DFT results

## Mg5VO6 (#12), N substitutional on O (site 2 of 2), 1 out of 18
HSE06 results
lattice parameter along the a axis: 5.178 Å
unit-cell parameter b: 8.952 Å
lattice parameter c: 5.180 Å
avg. dopant–NN distance (6 neighbors): 2.084 Å
atomic volume change ΔΩ/Ω0: 0.090 %

## ordered Ga0.25Al0.75As (#121), neutral As-site vacancy, supercell size: 32 atoms
MS2 results
remark: doubtful: the moment doesn't fit the electron count, so bands are partly filled on this k-mesh
calculated width of the largest electronic gap close to EF: 0.737 eV
calculated electronic gap between occupied and empty levels: 0.000 eV
observed: undoped Ga0.25Al0.75As (alloy, F-43m): band gap 2.0 eV (300 K, indirect, Schottky barrier photoresponse)

## BaCuGa2 (#63)
PBEsol results
bulk modulus: 53 GPa

## LaPdZnGe2 (I-4m2)
PBEsol results
V/N: 18.8 Å³/atom

## NbOBrI2 (C2), neutral Br vacancy, 30-atom cell
r²SCAN+D3(BJ)-ATM results
remark: doubtful: differences from other cells or methods may come from unequal k-meshes, smearings or other settings
maximum local spin moment: 0.268 Bohr magnetons

## BaIrZnIn (R3m), Cd substituting for Zn, 1 in 8
N12 results
electronic density of states near the Fermi level (within about 0.4 eV): 0.602 states/eV per atom

## ordered InSe0.5S0.5 (#31)
PBEsol results
remark: doubtful: it relaxed to a cell whose proportions differ from the given one's by over 8%
electron effective mass: 0.20 m0

## InSiTe3, neutral In-site vacancy in a sheet, supercell size: 30 atoms
LDA results
remark: doubtful
E_vac − EF: 5.63 eV

## PrCuSb2 (P4/nmm)
PBEsol results
lattice parameter along the a axis: 4.316 Å
lattice parameter c: 9.747 Å
mass density: 8.193 g cm⁻³
average nearest-neighbor distance: 2.879 Å
min. internuclear distance: 2.645 Å
observed: a = 4.306, c = 10.164 Å (diffraction)

## TaIr2 (Cmmm)
PBEsol results
lowest optical phonon frequency at Γ (imaginary shown as negative): 75.86 cm^-1

## TiCu3S4 (#121), neutral Ti-site vacancy, 32-atom supercell, elemental reference states
r2SCAN results
formation energy: 6.10 eV

## Tl5BiTe4 (#12), (110) face, t_film = 8.8 Å
HSE06 results
electron affinity (EA): 3.31 eV